Calculated properties

rutile HfO$_{2}$
functional: DFT (LDA)
volume: 12.1 Å³/atom
measured: HfO2 (P21/c): volume 11.53 Å³/atom (diffraction)